Computed values

[hybrid DFT (HSE06)] Nb5RuSiGe (Pmm2), 1 + 1 superlattice: volume = 15.9 Å³/atom
[r2SCAN+D3(BJ)] Zr2Sn2S5Se2Te (P3m1), 2 + 2 superlattice: volume = 24.8 Å³/atom
[BEEF-vdW] ordered CoTe0.5Se0.5S (No. 4), 2/2 SL (remark: doubtful: the cells may be in different spin or electronic states, so their differences needn't come from the stated change): volume = 17.2 Å³/atom
[DFT (r2SCAN)] Hf2Au2InGa (R3m), 1 + 1 superlattice: volume = 21.0 Å³/atom
[HISS] Fe3MnZr2Hf2 (No. 123), 4/4 SL (remark: doubtful: the cell isn't fully relaxed): volume = 18.6 Å³/atom
[hybrid DFT (HSE06)] W6MoNb (No. 47), 1/1 SL: volume = 16.0 Å³/atom
[SevenNet-0 (machine-learned potential)] Sn6TeSe (Pmm2), 2 + 2 superlattice: volume = 30.0 Å³/atom
[hybrid DFT (HSE06)] AgYMgLi (No. 25), 2/2 SL (remark: doubtful: it relaxed to a cell whose proportions differ from the given one's by over 8%): volume = 22.0 Å³/atom
[SevenNet-l3i5 (machine-learned potential)] ordered AlP0.5Sb0.5 (No. 166): volume = 19.6 Å³/atom
[DFT (r2SCAN)] C49 titanium disilicide (No. 63): volume = 14.2 Å³/atom [measured: TiSi2 (Fddd): volume 14.14 Å³/atom (diffraction)]
[MS2] MnCo3Ga4 (P4/mmm) (remark: doubtful): volume = 12.0 Å³/atom
[rev-vdW-DF2] ordered ZrS1.25Se0.5Te0.25 (No. 156): volume = 24.3 Å³/atom